First-principles data

PET-OMAD-S (machine-learned potential) gives monoclinic MgO8W2Zn in P2, #3 (uniaxially strained by -0.5% along [001]) a volume of 10.9 Å³/atom.

CHGNet 0.3.0 (machine-learned potential) gives beta′-AgZn a volume of 16.1 Å³/atom. Measurements on it find a volume of 15.72 Å³/atom (diffraction).

PBE gives trigonal Ag2Au9CuIn3 in P3m1, #156 (under 6 GPa) a volume of 19.6 Å³/atom.

r2SCAN gives simple cubic tin a volume of 28.6 Å³/atom. Experimentally, Sn (I41/amd) has a volume of 27.05 Å³/atom (diffraction).

PET-OMat-S (machine-learned potential) predicts that Mg3ZnSSe3 in R3m has a volume of 25.1 Å³/atom.

TPSS gives triclinic HfO8TiZr2 in P1, #1 (+1% (100) biaxial strain) a volume of 11.5 Å³/atom.

EAM (force field) predicts that monoclinic AgW3 in P2/m, #10 (-0.5% (001) biaxial strain) has a volume of 16.6 Å³/atom.

PBE predicts that Ga5P4Sb in Imm2 has a volume of 22.5 Å³/atom.

optB88-vdW gives hexagonal CrS4Ta in P-6m2, #187 a volume of 18.2 Å³/atom.

r2SCAN predicts that B-tantala (under 6 GPa) has a volume of 11.5 Å³/atom. When Ta2O5 (Pmmm) at ambient pressure is measured, the volume is 12.73 Å³/atom (diffraction).

PBEsol gives trigonal AlIn2Sb3 in P-3m1, #164 a volume of 26.0 Å³/atom.

PET-OMAD-S+D3(BJ) (machine-learned potential) predicts that hexagonal I7SeTa3 in P6_3mc, #186 (under 2 GPa) has a volume of 26.5 Å³/atom.